Task: estimate the PBE+D3(BJ) result for rock-salt SrTe (Fm-3m).
Answer: volume 36.1 Å³ per atom

Task: estimate the SCAN result for trigonal Li2ZrF6.
Answer: volume 10.9 Å³ per atom
When it is measured, the volume is 11.09 Å³/atom (diffraction).

Q: What does GGA-PBEsol give for matlockite-type BaFCl (at 3 GPa)?
A: The volume is 21.3 Å³ per atom.
Measurements on BaFCl (P4/nmm) at ambient pressure find a volume of 23.56 Å³/atom (diffraction).

Q: What does PET-MAD-S 1.6+D3(BJ) (machine-learned potential) give for TiSn2S4Se2 (P-3m1) (-0.8% biaxial strain in the (0001) plane)?
A: The volume is 22.5 Å³ per atom.

Task: estimate the GFN1-xTB (tight binding) result for Ga2Al2AsP3 (Fmm2) (+2% uniaxial strain along [010]).
Answer: volume 22.2 Å³ per atom

Task: estimate the PET-MAD-S 1.6 (machine-learned potential) result for BaSr3Pb4 (Cm) (+0.5% biaxial strain in the (001) plane).
Answer: volume 38.5 Å³ per atom

Task: estimate the GGA-PBE result for TaNbC2 (P3m1).
Answer: volume 11.3 Å³ per atom

Task: estimate the GGA-PBE result for ZrWN2 (P-6) (-3% biaxial strain in the (0001) plane).
Answer: volume 11.4 Å³ per atom

Q: What does SevenNet-l3i5 (machine-learned potential) give for MoVN2 (P4/mmm)?
A: The volume is 9.5 Å³ per atom.

Q: What does PET-OMAD-S (machine-learned potential) give for MgZnSi2O6 (Cm)?
A: The volume is 10.2 Å³ per atom.

Task: estimate the GGA-PBE result for Pb6SnS7 (R-3) (-3% uniaxial strain along [11-20]).
Answer: volume 26.9 Å³ per atom

Task: estimate the GGA-PBEsol result for MoAg (P4/nmm).
Answer: volume 16.2 Å³ per atom

Task: estimate the r²SCAN result for In2TeN (R-3m).
Answer: volume 20.4 Å³ per atom

Q: What does GGA-PBEsol give for W3TaSi8 (P2/m)?
A: The volume is 13.7 Å³ per atom.

Q: What does PET-OMAD-S+D3(BJ) (machine-learned potential) give for In2Ga4P5As (Cm) (-3.6% uniaxial strain along [100])?
A: The volume is 21.2 Å³ per atom.

Task: estimate the DFT-LDA result for InGaPAs (Pm) (+2.4% biaxial strain in the (100) plane).
Answer: volume 23.8 Å³ per atom